Simulation summary

| crystal | symmetry | method | result |
|---|---|---|---|
| CaH4O8P2 | P-1 | a hybrid's calculation of manganese's light (HSE06 ΔSCF on r2SCAN+U's structure, scaled to measurement) | photon energy of Mn(II) emission 2.11 eV |
| Bi6O20PbS3 | P-1 | HSE | calculated smallest direct band-gap energy Eg,dir 2.11 eV |
| DyPdSb | F-43m | r²SCAN | V/N 23.5 Å³/atom |
| B2O11Si4 | P1 | HSE | calculated smallest direct band-gap energy Eg,dir 7.77 eV |